{"compound": "TiRu3Al2", "space_group": "Cmmm, No. 65", "method": "r²SCAN+rVV10", "computed band-gap energy [eV]": 0.00}
{"compound": "CsLiHgSe2", "space_group": "I-4m2, No. 119", "method": "PET-OMAD-S (machine-learned potential)", "mean atomic volume [A^3/atom]": 27.3}
{"compound": "Sn2Ge3Si3", "space_group": "Amm2, No. 38", "method": "SCAN+rVV10", "remark": "doubtful: the k-points may have missed a band edge, or a crossing of bands", "computed E_gap (HOMO-LUMO) [eV]": 0.000}
{"compound": "Sr2Rh3PdGe4", "space_group": "P-4m2, No. 115", "system": "neutral Rh vacancy (5-fold site), 30 atoms per supercell, pure elements as reference", "method": "HSE06", "remark": "doubtful: it includes the strain energy of another functional's geometry", "ΔEf [eV]": 1.78}
{"compound": "Sr2FeTaO6", "space_group": "P21/c, No. 14", "system": "(010) surface, t_film = 5.6 Å", "experiment": "Sr2FeTaO6 (alloy, Pnma): band gap 2.08 eV (nanostructure, diffuse reflectance)", "method": "r²SCAN+rVV10", "remark": "not the ground state", "computed band-gap energy [eV]": 1.23}
{"compound": "CoNiPt2", "space_group": "P-1, No. 2", "method": "SevenNet-l3i5 (machine-learned potential)", "Debye temperature (elastic) [K]": 298.8}
{"compound": "HfTi2MoN4", "space_group": "P2/m, No. 10", "method": "r²SCAN", "heat of formation [eV atom⁻¹]": -1.54}
{"compound": "ZrVSnSe6", "space_group": "Cm, No. 8", "system": "ultrathin sheet, thickness of 2 layers", "method": "LDA", "workfunction [eV]": 5.74}
{"compound": "Cs2NaLi3As2", "space_group": "Pm", "system": "Sr substituting for Na, 1 in 4", "method": "vdW-DF-cx", "remark": "doubtful", "total spin moment per cell [μ_B]": 0.000, "highest spin moment of any atom [μ_B]": 0.000}
{"compound": "KAgZrF6", "space_group": "P312, No. 149", "system": "neutral H at an interstitial site, 27 atoms per supercell, pure elements as reference", "method": "PET-OMat-S (machine-learned potential)", "ΔEf [eV]": 0.94}
{"compound": "scandium monoselenide", "space_group": "P-6m2, No. 187", "system": "(11-20) surface, t_film = 9.0 Å", "method": "r²SCAN", "workfunction [eV]": 3.26}
{"compound": "ScGa2AlN4", "space_group": "Amm2, No. 38", "system": "neutral Al vacancy, calculated in a cell of 32 atoms", "method": "r²SCAN", "mean outward displacement of first-shell atoms from the defect site [Å]": 0.332, "greatest distance moved by any host atom [Å]": 0.363}
{"compound": "MgCd6Te7", "space_group": "Cm, No. 8", "system": "substitutional Sb on the Cd site (site 3 of 3), sublattice concentration 1/12", "method": "r²SCAN", "total spin moment per cell [μ_B]": 1, "highest spin moment of any atom [μ_B]": 0.421}
{"compound": "Pd2AuSe3", "space_group": "P-3m1, No. 164", "system": "substitutional Cu on the Au site, sublattice concentration 1/6", "method": "r²SCAN+SOC", "density of states within about 0.4 eV of the Fermi energy [states/eV per atom]": 0.346}
{"compound": "chalcostibite copper antimony disulfide", "system": "substitutional Ga on the Sb site, sublattice concentration 1/8", "method": "GGA-PBEsol", "energy of substitution [eV]": -0.38}
{"compound": "beta-As2Te3", "space_group": "R-3m", "system": "Ag substituting for As, 1 in 14", "method": "r²SCAN+D3(BJ)", "lattice parameter a [Å]": 4.034, "c-axis lattice parameter [Å]": 29.47, "avg. dopant–NN distance (6 neighbors) [Å]": 2.935, "per-atom volume change ΔV/V0 [%]": -1.387}